First-principles data

* Nb1 Si4 Ta1 Ti2 (Pmmm, no. 47), +1.6% biaxial strain in the (010) plane, other dimensions held: DFT (PBE) mean nearest-neighbour distance 2.624 Å, shortest bond length from Si to its first coordination sphere 2.607 Å, d_max from Si to its first coordination shell 3.003 Å
* Hf1 S4 Zr1, freestanding sheet: r2SCAN+rVV10 harmonic average of the effective mass of holes over crystal directions 0.265 m_0
* GdAl12Pb16 (I-43m): PBE+U maximum local spin moment 6.980 Bohr magnetons
* F4 K1 Mn1 Rb1 (I4mm, no. 107): SevenNet-0+D3(BJ) (machine-learned potential) C44 14.26 GPa, Poisson's ratio (Voigt–Reuss–Hill average) 0.293, longitudinal sound speed in the polycrystalline material 4.308 km s⁻¹, polycrystalline shear wave velocity 2.332 km s⁻¹, ΘD (elastic) 298.1 K
* Al1 N6 Sc5 (C2/m, no. 12): r2SCAN meta-GGA heat of formation -2.01 eV per atom
* Fe4MnSi3 (Amm2): DFT (PBE) magnetic moment 1.08 μB per atom; vs experiment: Fe4MnSi3 (alloy, P63/mcm): saturation moment per atom 0.9523 μB (20 K, vibrating-sample magnetometry)
* Al1 Ga3 N4 (Cm, no. 8), -3% biaxial strain in the (010) plane, other dimensions held: HSE06@PBE theoretical band gap 3.96 eV; vs experiment: Al0.25Ga0.75N (alloy, amorphous): optical gap 4.1 eV (film, from transmission cutoff near 300 nm, UV-visible transmission)
* chalcopyrite AgGaSe₂: DFT-LDA cell volume per atom 24.1 A^3/atom; vs experiment: volume 24.26 Å³/atom (diffraction)
* Al1 Ga2 N3 (I4̄m2, no. 119): DFT (PBE) modulus of rigidity (Hill average) 107.9 GPa, Hill-averaged Young's modulus 269.3 GPa, C11 356.1 GPa, C12 44.16 GPa, C13 136.5 GPa
* Li2 O2 Pd1 (Immm, no. 71): DFT (PBE) minimum optical phonon frequency ω_min at the Γ point (imaginary modes negative) 209.8 cm⁻¹, mean high-frequency relative permittivity 5.394
* Gd2O2Se (P-3m1), -0.75% uniaxial strain along [0001]: SevenNet-l3i5+D3(BJ) (machine-learned potential) strain energy 0.412 meV per atom, axial stress under uniaxial loading (tensile positive) -0.985 GPa
* La1 Pb1 Sc1 (I4/mmm, no. 139): PET-OMAD-S (machine-learned potential) heat of formation -0.49 eV per atom
* Br1 Cl3 Cs2 Rb2 (P4mm, no. 99): PBE+D4 cell volume per atom 35.2 A^3/atom
* As4 Ga3 In3 Sb2 (Pm, no. 6): DFT (PBEsol) cell volume per atom 27.5 A^3/atom
* β-Si3N4 (P63/m), +1% biaxial strain in the (10-10) plane, other dimensions held: GFN1-xTB (tight binding) electron effective mass 1.28 m_0; vs experiment: Si3N4 (amorphous): electron mass 0.5 m_e (film, approximate value)
* Cu2 Hf1 Si4 Zr1 (P4mm, no. 99): PET-OMat-S (machine-learned potential) heat of formation -0.49 eV per atom